Calculated properties

Al2O3 in Pna21, +1.2% biaxial strain in the (010) plane | PBE | mean electron effective mass 0.36 electron masses
monoclinic NiAs<sub>2</sub> in C2/c | PBEsol (remark: doubtful: it includes the strain energy of another functional's geometry) | formation energy -0.16 eV per atom
trigonal Ge<sub>2</sub>VSbTe<sub>5</sub> in P3m1, under biaxial strain of -0.75% in the (0001) plane | rev-vdW-DF2 | lattice constant a 4.129 Å | lattice constant c 16.78 Å | density 6.409 g/cm³ | mean distance to the nearest neighbour 2.867 Å | shortest distance from V to its first shell of neighbours 2.758 Å | longest distance from V to its first shell of neighbours 2.849 Å
tetragonal MnPtNi<sub>6</sub> in P4/mmm, P = 5 GPa | LDA | net magnetic moment 0.80 μB per atom
TaTi2IrO8 in Pmmm | PET-OMat-S (machine-learned potential) | lowest optical phonon at the zone centre (negative if imaginary) -182.6 cm⁻¹
monoclinic LiNbO<sub>3</sub> in C2/m, under biaxial strain of +1% in the (001) plane | HSE06@PBE | theoretical band gap 5.62 eV [lab value: unstrained LiNbO3 (R3c): optical gap 3.7 eV (single crystal)]
trigonal Pt<sub>2</sub>Al<sub>3</sub> in P-3m1, P = 16 GPa | revTPSS | theoretical band gap 0.00 eV
Ag | r2SCAN (remark: doubtful) | density of states within about 0.2 eV of the Fermi level 0.250 states/eV per atom
HfTa4C5 in R-3m, +1% biaxial strain in the (0001) plane, other dimensions held | PBEsol | density of states within about 0.2 eV of the Fermi level 0.273 states/eV per atom | energy relative to the unstrained cell 5.237 meV/atom | mean in-plane stress, positive in tension 7.372 GPa
monoclinic Ba<sub>2</sub>LaAg<sub>5</sub>S<sub>6</sub> in C2/m | MS2 | theoretical band gap 1.44 eV
orthorhombic CoAs in Pnma, under biaxial strain of +1.5% in the (001) plane | PW91 | theoretical band gap 0.00 eV [lab value: unstrained CoAs (Pnma): band gap 0 eV (a metal, no gap)]
hexagonal NaZnCO<sub>3</sub>F in P-6m2, P = 2 GPa | HSE06@PBE | theoretical smallest direct gap 4.034 eV
orthorhombic VNbSe<sub>4</sub> in Cmmm | PBE | net magnetic moment 0.25 μB per atom
cubic Li<sub>2</sub>AgSn in Fm-3m | PET-OMAD-S (machine-learned potential) | shear modulus (Hill average) 18.83 GPa | Young's modulus (Hill average) 49.68 GPa | elastic constant C11 50.63 GPa | elastic constant C12 43.31 GPa | elastic constant C44 46.69 GPa | Poisson's ratio (Hill average) 0.319
GaGe<sub>2</sub>SbS<sub>5</sub>, 2D sheet | PBEsol (remark: doubtful) | mean electron effective mass 0.92 electron masses
orthorhombic ZrMoSiGe in Pmmm, P = 12 GPa | rev-vdW-DF2 | density of states within about 0.2 eV of the Fermi level 0.534 states/eV per atom | mean Fermi velocity 5.620 10⁵ m/s
monoclinic Ge<sub>3</sub>Si<sub>3</sub>N<sub>8</sub> in Pm | MACE-MPA-0 (machine-learned potential) | volume 11.6 Å³ per atom
LiPt2 in Fd-3m | PBE | bulk modulus 137 GPa
monoclinic TiNb<sub>2</sub>N<sub>3</sub> in C2/m, -3.6% equibiaxial strain in (001), other strain components zero | PBE | mean distance to the nearest neighbour 2.091 Å | shortest distance from Ti to its first shell of neighbours 2.052 Å | longest distance from Ti to its first shell of neighbours 2.081 Å
Tm6Co2In in Immm | PBE | volume 24.1 Å³ per atom
Na5LiS6 in Amm2 | r2SCAN | hole mass (harmonic mean over directions) 0.967 m_e
TaNbC in P-3m1, +0.75% biaxial strain in the (11-20) plane | PET-OMat-S (machine-learned potential) | energy relative to the unstrained cell 2.366 meV/atom | mean in-plane stress, positive in tension 3.444 GPa
Mg2CdZnO4 in P4mm | HSE06@PBE | theoretical smallest direct gap 3.699 eV
hexagonal TiMoN<sub>2</sub> in P-6 | PET-OMat-S (machine-learned potential) | formation energy -0.93 eV per atom